Simulation summary

PtBaS2 in P4/mbm | r2SCAN+rVV10 (remark: without LO-TO splitting) | highest optical phonon frequency at Γ 344 cm^-1
Ag2BaS2 in R-3m | r2SCAN+rVV10 with independent particles and r2SCAN+rVV10's gap | electronic contribution to the relative permittivity at the independent-particle level 7.13 | polarization anisotropy of the absorption onset 0.79 eV
ZrSiSe in P4/nmm, wavelength: 633, thickness: 10 | PBEsol, for the best-conducting or the mean polarisation | energy of the lowest-lying plasmon mode for the most conducting or the mean polarization 19.32 eV
Rh2MgO4 in P2/m | GW (G0W0@r2SCAN) | calculated band gap 2.02 eV
WOCl4 in I4 | r2SCAN+D4 | average volume per atom 23.8 A^3/atom [measured: volume 23.94 Å³/atom (diffraction)]
ordered RbBr0.5Cl2.5 in R-3m | r²SCAN | high-frequency dielectric constant ε∞ (r2SCAN) 3.29
ZnSr2TeO6 in I4/m | a calculation of effective masses (r2SCAN on HSE06's structure, without spin-orbit coupling) | smallest principal effective mass of holes 1.61 m_0 | highest hole effective mass in any crystal direction 2.77 m_0 | splitting between the top two valence bands at the VBM 0.36 eV | minimum energy separation to the next conduction band for states near the CBM 3.62 eV | smallest separation ΔE_min to the next band for near-edge hole states 0.00 eV
TiThBr4Cl4 in C2 | HSE | calculated band gap 3.05 eV
chalcopyrite SnCdP2 in I-42d | r2SCAN+rVV10 | net magnetization 0.00 μB/atom
K2W3O9(TeO3) in P21/c | r²SCAN | net magnetization 0.00 μB/atom
As8O11 in P1 | r²SCAN | net magnetization 0.00 μB/atom
PdMgLi in Pnma, wavelength: 633, thickness: 10 | PBE, for the best-conducting or the mean polarisation | energy of the lowest-lying plasmon mode for the most conducting or the mean polarization 7.28 eV
CdHg2BrF5 in P3m1 | HSE | calculated band gap 1.56 eV
Zr6CoBi2 in P-62m | r²SCAN | √⟨v_F²⟩ 3.55 10⁵ m/s | maximum-to-minimum plasma frequency ratio 2.72
NaHg in I4/mmm | GGA-PBEsol | net magnetization 0.00 μB/atom
rhombohedral CsGeCl3 in R3m | HSE | calculated lowest direct bandgap 2.43 eV